How well do first-principles methods describe 1T-PdTe2?

Superconducting temperature: calculated: PBEsol with spin–orbit coupling, by Allen and Dynes formula 1.2 K; PBEsol with spin–orbit coupling 1 K; r2SCAN 1.2 K; r²SCAN, by Allen and Dynes formula 1.4 K; Eliashberg theory (on r²SCAN's linear response, with PBEsol's spin-orbit correction), by isotropic Eliashberg theory 1.3 K; r²SCAN, by McMillan's formula 1.4 K; PBEsol with spin–orbit coupling, by McMillan's formula 1.1 K | expt.: 1.69 K (C6); 1.7 K; 1.72 K (by heat capacity, on a single crystal)
Band gap: calculated: B3LYP 0.00 eV; rVV10 0.00 eV; MGGAC 0.00 eV; PBE 0.00 eV; optB86b-vdW 0.00 eV; HSE06 0.00 eV; r²SCAN+D3 0.00 eV; vdW-DF2 0.00 eV; PBEsol 0.00 eV; r²SCAN+D4 0.00 eV; HSE06, on the r²SCAN+rVV10 structure 0.00 eV; GW (G₀W₀@PBE) 0.00 eV; LDA 0.00 eV; HSE06+D3 0.00 eV | expt.: 0 eV (C6, a metal, no gap)
Resistivity at 300 K: calculated: PBEsol 17.76 μΩ cm; PBEsol with spin–orbit coupling 21 μΩ cm; r2SCAN 23.34 μΩ cm | expt.: 23 μΩ cm (single crystal, 295 K, electrical transport)